Computed values

rock-salt baria (space group Fm-3m, no. 225); HSE06+D3 (remark: without LO-TO splitting); top optical phonon 119 cm-1; vs measured: highest zone-centre phonon 146 cm⁻¹ (infrared TO mode)
3C-SiC (space group F-43m); optB88-vdW (remark: without LO-TO splitting); top optical phonon 774 cm-1; vs measured: highest zone-centre phonon 797.5 cm⁻¹ (3C (zinc blende), 292 K, FTIR reflectance)
sulfate of potash (K2SO4) (space group Pnma, no. 62); r²SCAN+rVV10 (remark: without LO-TO splitting); top optical phonon 1169 cm-1; vs measured: highest zone-centre phonon 1146 cm⁻¹ (powder, Raman)
orthorhombic antimony(III) selenide; RPBE (remark: it relaxed far from the starting structure; without LO-TO splitting); top optical phonon 228 cm-1; vs measured: highest zone-centre phonon 213.3 cm⁻¹ (orthorhombic Pbnm, single crystal, Raman spectroscopy)
caesium sulphate (Cs2SO4) (space group Pnma, no. 62); rVV10 (remark: without LO-TO splitting); top optical phonon 1053 cm-1
Cr2O3 (space group R-3c); r²SCANh (remark: without LO-TO splitting); top optical phonon 698 cm-1
chalcostibite copper antimony disulphide; DFT-PBE (remark: without LO-TO splitting); top optical phonon 321 cm-1; vs measured: CuSbS2 (chalcostibite, Pnma): highest zone-centre phonon 335 cm⁻¹ (film, Raman)
roquesite (copper indium disulfide); r²SCAN+D3 (remark: without LO-TO splitting); top optical phonon 328 cm-1; vs measured: highest zone-centre phonon 328 cm⁻¹ (infrared spectroscopy)
zinc-blende copper monochloride (space group F-43m, no. 216); BEEF-vdW (remark: without LO-TO splitting); top optical phonon 109 cm-1; vs measured: highest zone-centre phonon 173 cm⁻¹ (single crystal, 80 K, Raman)
antifluorite dimagnesium silicide; r²SCANh (remark: without LO-TO splitting); top optical phonon 286 cm-1; vs measured: highest zone-centre phonon 266.9 cm⁻¹ (300 K, infrared-active TO mode)
wurtzite gallium mononitride (space group P63mc, no. 186); PET-OMat, harmonic, on a structure that the potential relaxed and DFT didn't (remark: without LO-TO splitting); top optical phonon 666 cm-1; vs measured: highest zone-centre phonon 692 cm⁻¹ (300 K, inelastic x-ray scattering)
Sn4As3 (space group R-3m, no. 166); hybrid DFT (HSE06) (remark: without LO-TO splitting); top optical phonon 175 cm-1; vs measured: Sn4As3 (R3m): highest zone-centre phonon 178 cm⁻¹ (single crystal, polarized Raman)
chromic bromide (CrBr3) (space group R-3, no. 148); vdW-DF2 (remark: without LO-TO splitting); top optical phonon 266 cm-1; vs measured: highest zone-centre phonon 278 cm⁻¹ (rhombohedral BiI3 type, single crystal, Raman spectroscopy)
cubic aluminium arsenide; r²SCAN0 (remark: without LO-TO splitting); top optical phonon 367 cm-1; vs measured: highest zone-centre phonon 363 cm⁻¹ (zinc blende, Raman)
B2 caesium iodide; DFT (LDA) (remark: without LO-TO splitting); top optical phonon 68 cm-1; vs measured: highest zone-centre phonon 63.71 cm⁻¹ (measured phonon dispersion)
rock-salt titanium(III) nitride; PBE0 (remark: without LO-TO splitting); top optical phonon 549 cm-1
zinc-blende boron monophosphide (space group F-43m, no. 216); AM05 (remark: without LO-TO splitting); top optical phonon 814 cm-1; vs measured: highest zone-centre phonon 794 cm⁻¹ (zinc blende, 300 K, Raman scattering)
rock-salt LiBr (space group Fm-3m); rev-vdW-DF2 (remark: without LO-TO splitting); top optical phonon 168 cm-1; vs measured: LiBr (Fm-3m): highest zone-centre phonon 171 cm⁻¹ (film, 295 K, far-infrared transmission minimum)
3R-copper indium oxide; HSE06+D3 (remark: without LO-TO splitting); top optical phonon 696 cm-1; vs measured: highest zone-centre phonon 678 cm⁻¹ (3-layer polytype, powder, Raman)
Bi2Mo2O9 (space group P21/c, no. 14); PBE+U (remark: without LO-TO splitting); top optical phonon 898 cm-1
lead difluoride (PbF2) (space group Fm-3m, no. 225); DFT (LDA) (remark: without LO-TO splitting); top optical phonon 260 cm-1; vs measured: highest zone-centre phonon 257 cm⁻¹ (300 K, Raman scattering)
orthorhombic tungsten(IV) telluride; DFT-PBE (remark: without LO-TO splitting); top optical phonon 234 cm-1
zincochromite (zinc chromite); RPBE (remark: without LO-TO splitting); top optical phonon 626 cm-1; vs measured: highest zone-centre phonon 688 cm⁻¹ (cubic spinel, single crystal, 300 K, Raman scattering)
scheelite strontium tungsten oxide; BLYP (remark: without LO-TO splitting); top optical phonon 883 cm-1; vs measured: highest zone-centre phonon 921 cm⁻¹ (room-temperature Raman scattering)
sodium nitrite (NaNO2) (space group Imm2, no. 44); r²SCAN+D3 (remark: without LO-TO splitting); top optical phonon 1370 cm-1; vs measured: highest zone-centre phonon 1327 cm⁻¹ (powder, Raman)
silver tungsten oxide (Ag2WO4) (space group Pnn2, no. 34); PET-OMAD, harmonic, on a structure that the potential relaxed and DFT didn't (remark: without LO-TO splitting); top optical phonon 863 cm-1; vs measured: Ag2WO4 (Fd-3m): highest zone-centre phonon 912 cm⁻¹ (powder, micro-Raman)
AgAuTe4 (space group P2/c); PET-MAD, harmonic, on a structure that the potential relaxed and DFT didn't (remark: without LO-TO splitting); top optical phonon 163 cm-1; vs measured: highest zone-centre phonon 158 cm⁻¹ (300 K, polarized Raman)
hcp Mg (space group P63/mmc); r²SCAN+D4 (remark: without LO-TO splitting); top optical phonon 266 cm-1; vs measured: highest zone-centre phonon 7.23 THz (hcp, 290 K, Γ3+ mode, from force-constant fit to measured phonon data)
hexagonal magnesium diboride; DFT (r2SCAN) (remark: without LO-TO splitting); top optical phonon 709 cm-1
rubidium chlorate (RbClO3) (space group R3m, no. 160); r²SCAN, harmonic (remark: without LO-TO splitting); top optical phonon 945 cm-1
disodium trititanate (Na2Ti3O7) (space group P21/m, no. 11); r²SCANh (remark: without LO-TO splitting); top optical phonon 930 cm-1
wittichenite BiCu3S3; revPBE (remark: without LO-TO splitting); top optical phonon 314 cm-1; vs measured: BiCu3S3 (P212121): highest zone-centre phonon 331 cm⁻¹ (film, Raman)